First-principles data

| crystal | space group | measured | method | result |
|---|---|---|---|---|
| ScZr2Ni4Al2Si2 | Immm | - | PBE | net magnetization 0.00 Bohr magnetons per atom |
| orthorhombic LiCrS2 | Pnnm | LiCrS2 (P-3m1): volume 15.57 Å³/atom (diffraction) | r²SCAN+rVV10 | V/N 14.8 A^3/atom |
| hexagonal Sc8Ru | P-62m | - | PBEsol | V/N 21.8 A^3/atom |
| tetragonal Hg2CdF4 | P4/nmm | - | r2SCAN | ρ_calc 8.83 g/cc; cohesive energy of the solid 2.60 eV atom⁻¹ |